Calculated properties

Formula, Space group, Case, Functional, Remark, V/N [Å³ per atom], experiment
Ag2Zn2AlGaTe6, P1, -, r²SCAN, -, 30.0, -
ZnPbTi4N2, "P-6m2, no. 187", -, optB88-vdW, -, 14.3, -
BaAgBi, "P6_3/mmc, no. 194", -, MACE-MPA-0 (machine-learned potential), -, 33.6, volume 32.39 Å³/atom (diffraction)
C7H5NO5, "P-1, no. 2", -, r2SCAN+D3(BJ), -, 9.6, "volume 9.91 Å³/atom (120 K, diffraction)"
YZn2O6, "P-31m, no. 162", -, r²SCAN, -, 11.9, -
TaPtSi, "Pnma, no. 62", -0.75% biaxial strain in the (001) plane, HSE06, -, 14.9, -
VSn4Te10, "P-3m1, no. 164", -2% uniaxial strain along [11-20], r2SCAN+D3(BJ), doubtful: it relaxed to a cell whose proportions differ from the given one's by over 8%, 31.0, -
RbTlSc2Te4, "P-6m2, no. 187", -, HSE06, -, 33.0, -
Ba2SrCu3As3, "R32, no. 155", +1% uniaxial strain along [11-20], r2SCAN+D3(BJ)-ATM, -, 23.9, -
SrSiTaVO8, "P3, no. 143", -, GGA-PBEsol, -, 13.9, -
W4NiGaS8, "F-43m, no. 216", -, GGA-PBEsol, -, 16.9, -
Pd2Au8InSn, "P-1, no. 2", -0.75% biaxial strain in the (001) plane, GGA-PBEsol, -, 17.1, -